First-principles data

Pm-3m TiRu(110) on P-4m2 AlInAs2(100) [zincblende (110)]
functional: r2SCAN+rVV10 with HSE06 band edges
remark: this method failed a lab check: a barrier's change between two metals on one substrate
electron barrier height: 0.264 eV
hole barrier height: 1.13 eV

F-43m GaAs(110) on Pnma SrTa2O6(001), fit 2
functional: r2SCAN+rVV10 with HSE06 band edges
VBO (GaAs relative to SrTa2O6): 3.70 eV
CBO (GaAs relative to SrTa2O6): 0.207 eV

interface of LaScO3 with La0.5Y0.5ScO3 on a (001) LaScO3 substrate
functional: a dielectric-dependent hybrid + SOC
remark: this method failed a lab check: barrier for electrons
CBO (La0.5Y0.5ScO3 relative to LaScO3): 0.0460 eV

pentatitanium trisilicide (space group P63/mcm)
functional: DFT-r2SCAN
shear modulus: 103 GPa
Young modulus: 250 GPa
experiment: shear modulus = 96 GPa (single crystal, Hill average of elastic constants measured by resonance), Young's modulus = 268 GPa (nanoindentation)

Pm-3m LaPb3(111) on P63/mmc CaIn2P2(0001)
functional: r2SCAN+rVV10 with HSE06 band edges
remark: this method failed a lab check: a barrier's change between two metals on one substrate
electron barrier height: 0.999 eV
hole barrier height: 0.142 eV

vertical SrFI/ZrNBr heterostructure of monolayers
functional: r2SCAN+rVV10 with HSE06 band edges
CBO (SrFI relative to ZrNBr): 2.65 eV

zirconium digermanide (space group Cmcm)
functional: DFT-r2SCAN
shear modulus: 80 GPa
Young modulus: 194 GPa

film of fcc Au(110) on pyrochlore Ca2Nb2O7(110)
functional: r2SCAN+rVV10
remark: this method failed a lab check: work of separation
work of separation (WoS): 0.568 J m⁻²

interface of Si0.21875Ge0.78125 with Ge0.96875Sn0.03125 on a (001) Ge substrate
functional: HSE06 + SOC
CBO (Ge0.96875Sn0.03125 relative to Si0.21875Ge0.78125): 0.00412 eV
VBO (Si0.21875Ge0.78125 relative to Ge0.96875Sn0.03125): -0.203 eV
computed band gap Eg of Si0.21875Ge0.78125: 0.813 eV
computed band gap Eg of Ge0.96875Sn0.03125: 0.614 eV

film of orthorhombic SiSe2(010) on cubic CrN(100)
functional: r2SCAN+rVV10
work of separation (WoS): 0.496 J m⁻²
minimum atom–atom distance between film and substrate: 2.71 angstrom
interface dipole Δ: -0.114 eV

bcc V(100) on an orthorhombic LaAsTe(101) substrate
functional: r2SCAN+rVV10 with HSE06 band edges
remark: this method failed a lab check: a barrier's change between two metals on one substrate
electron barrier height: 0.241 eV
hole barrier height: 0.214 eV

Immm CsS(011) on P63/mmc BN(0001)
functional: r2SCAN+rVV10
work of separation (WoS): 0.230 J m⁻²
minimum atom–atom distance between film and substrate: 3.35 angstrom
interface dipole Δ: -0.292 eV

rhombohedral TlBiS2(10-14) with a cubic Si(100) overlayer
functional: r2SCAN+rVV10 with HSE06 band edges
VBO (Si relative to TlBiS2): -0.532 eV
CBO (Si relative to TlBiS2): 0.187 eV

P42/mnm GeO2(110) on P3121 BaZnO2(10-12), fit 3
functional: r2SCAN+rVV10 with HSE06 band edges
VBO (GeO2 relative to BaZnO2): -0.552 eV
CBO (GeO2 relative to BaZnO2): -0.782 eV

interface of CdS0.1875Se0.8125 with InAs0.125P0.75Sb0.125 on a (110) GaSb substrate
functional: HSE06 + SOC
VBO (CdS0.1875Se0.8125 relative to InAs0.125P0.75Sb0.125): -0.826 eV
computed band gap Eg of CdS0.1875Se0.8125: 1.44 eV
computed band gap Eg of InAs0.125P0.75Sb0.125: 0.538 eV

I4/mmm Sm2O2Te(101) on Pmc21 InGaN2(010) [wurtzite (10-10)]
functional: r2SCAN+rVV10 with HSE06 band edges
remark: 4f levels left out
VBO (Sm2O2Te relative to InGaN2): 1.33 eV
CBO (Sm2O2Te relative to InGaN2): 1.76 eV

β-NaFeO2-type zinc germanium nitride
functional: DFT-r2SCAN
bulk modulus B: 186 GPa

Fm-3m Ac(111) on P-62m Pt2Ge(10-10)
functional: r2SCAN+rVV10
work of separation (WoS): 3.56 J m⁻²
minimum atom–atom distance between film and substrate: 2.89 angstrom
contact potential difference Φ(Ac) − Φ(Pt2Ge): -1.92 eV

Cu host with P solute at T = 900 K
functional: DFT-r2SCAN
grain boundary segregation free energy: -0.818 eV
lowest site segregation energy ΔE_seg: -1.05 eV
ΔV per solute atom: 1.30 Å^3

film of cubic BaO(100) on cubic Sc2O3(110)
functional: r2SCAN+rVV10
work of separation (WoS): 1.18 J m⁻²
minimum atom–atom distance between film and substrate: 2.04 angstrom
interface dipole Δ: -1.83 eV

film of D022 NbGa3(112) on trigonal CaSb2O6(10-12)
functional: r2SCAN+rVV10
remark: this method failed a lab check: work of separation
work of separation (WoS): 1.59 J m⁻²

VTe2/ML PtSe2 contact
functional: r2SCAN+rVV10 with HSE06 band edges
remark: this method failed a lab check: a barrier's change between two contacts, against spectra
electron barrier height: 0.817 eV
hole barrier height: 0.924 eV

Fm-3m Al(110) on P-3m1 Mg3Nb6O11(10-10)
functional: r2SCAN+rVV10
minimum atom–atom distance between film and substrate: 1.80 angstrom
interface dipole Δ: 0.534 eV

Pmc21 InGaN2(100) [wurtzite (11-20)] on Fd-3m ZnAl2O4(100)
functional: r2SCAN+rVV10
work of separation (WoS): 3.12 J m⁻²
minimum atom–atom distance between film and substrate: 1.86 angstrom
interface dipole Δ: -0.836 eV